Simulation summary

| Formula | Space group | System | Method | Volume per atom [Å³/atom] | experimental value |
|---|---|---|---|---|---|
| tetragonal MgO4S | I-4, No. 82 | +1% uniaxial strain along [001] | OFR2 | 16.1 | unstrained MgO4S (Pnma): volume 11.30 Å³/atom (4 K, diffraction) |
| tetragonal Mg2NaP2Rb | P4mm, No. 99 | - | PET-OMat-S (machine-learned potential) | 25.6 | - |
| rhombohedral C3Nb3Zr | R3m, No. 160 | at 1.5 GPa | PET-OMat-S (machine-learned potential) | 13.1 | - |
| orthorhombic Al2B2GaN5 | Imm2, No. 44 | - | DFT (PBEsol) | 8.6 | - |
| ullmannite-type IrSbSe | P213, No. 198 | - | DFT (PBEsol) | 19.7 | - |
| tetragonal AgBaO2 | P4/mmm, No. 123 | - | r2SCAN-L | 16.8 | - |
| orthorhombic AlCsSe2 | Ama2, No. 40 | - | r2SCAN+D3(BJ)-ATM | 37.5 | - |
| Na2MgI4 | I4/mmm | - | BLYP | 42.2 | - |
| rhombohedral Cd3Te4Zn | R3m, No. 160 | - | DFT (PBEsol) | 32.6 | - |
| rhombohedral AsCdInS | R3m, No. 160 | - | PET-OMAD-S (machine-learned potential) | 26.6 | - |
| ScGaAl2N4 | P3m1 | - | DFT (r2SCAN) | 11.6 | - |
| cubic Cu3Nb | Pm-3m, No. 221 | - | rSCAN | 13.7 | - |
| YScO2 | R-3m | - | PET-OMat-S (machine-learned potential) | 16.9 | - |
| Sn3Si7 | I-4m2 | -1% biaxial strain in the (001) plane | hybrid DFT (HSE06) | 23.7 | - |
| rhombohedral Cl3InTl | R3, No. 146 | +1.5% biaxial strain in the (0001) plane | DFT (PBEsol) | 31.1 | - |
| tetragonal IrPt10Rh | I4/mmm, No. 139 | - | HSEsol | 14.6 | - |